Simulation summary

Formula, Symmetry, System, Method, Result, observed
Rb2ZnFe2S4, #134, -, r2SCAN meta-GGA, average volume per atom 23.5 Å3/atom, -
K3LiPt2O6, C2/m, -, DFT (PBE), E_f -1.13 eV atom⁻¹, -
MgVO3, #12, -, "the learned potential PET-OMATPES, at its own relaxed structure and not DFT's", "V_0 (MLIP-relaxed structure) 13.94 Å3/atom; E_f (MLIP energies, MLIP-relaxed geometries) -2.741 eV atom⁻¹; MLIP energy above competing phases (MLIP-relaxed structures) 31 meV atom⁻¹", MgVO3 (Cmmm): volume = 13.88 Å³/atom (diffraction)
K3TaSe6, #5, ISPIN = 1, r2SCAN meta-GGA, E_f -1.03 eV atom⁻¹, -
Y2Ni3Zn14, #166, -, r2SCAN meta-GGA, density ρ 7.55 g/cm³; formation energy with respect to competing phases -40 meV atom⁻¹; cohesive energy per atom 2.60 eV atom⁻¹; N(E_F) 0.37 per eV per atom, -
CaBeF4, #141, -, HSE06 hybrid DFT, E_f -3.78 eV atom⁻¹, -
Cs2AgBi, #67, -, HSE06 hybrid DFT, theoretical E_g 1.40 eV, -
Na2Co3Al2O9, #164, -, "the learned potential PET-OMATPES, at its own relaxed structure and not DFT's", relaxed volume (MLIP only) 10.97 Å3/atom; ML-potential formation energy at its own relaxed geometry -1.975 eV atom⁻¹; ML-potential energy above competing phases at the potential's own optimised structure 87 meV atom⁻¹, -
Ba2RhCuAs2, Pmmn, -, r2SCAN meta-GGA, largest site-resolved magnetic moment 0.15 μ_B; J_s 0.02 T; magnitude of the spin polarisation of the Fermi-level density of states 37 %; ferromagnetic stabilization energy relative to the lowest competing magnetic order 6 meV per magnetic atom, -
SrN2, #139, -, HSE06 hybrid DFT, theoretical E_g 0.91 eV, -
CdSbO2F, #129, -, r2SCAN meta-GGA, theoretical lowest direct bandgap 2.32 eV, -
CoRhSe4, #10, -, r2SCAN meta-GGA, largest site-resolved magnetic moment 1.60 μ_B; J_s 0.18 T; magnitude of the spin polarisation of the Fermi-level density of states 16 %; ferromagnetic stabilization energy relative to the lowest competing magnetic order 10 meV per magnetic atom, -
Na10Fe2O7, #8, -, r2SCAN meta-GGA, average volume per atom 16.6 Å3/atom, -
Ni3Pd4H2, I-4m2, "double counting: fixed, kelvin: 600", PBEsol+DMFT at 600 K with a fixed double counting, "smaller of the magnetic-ion shares of the valence and conduction band edge states in DMFT, taken as 0 when no gap exists or a wide band sets it 0.0 %", -
MnRu, #194, -, DFT (PBE), largest site-resolved magnetic moment 2.36 μ_B; J_s 0.00 T; magnitude of the spin polarisation of the Fermi-level density of states 0.0 %; ferromagnetic stabilization energy relative to the lowest competing magnetic order -146 meV per magnetic atom, -
Sr3Re2O7, #139, -, r2SCAN+rVV10, average volume per atom 13.3 Å3/atom, -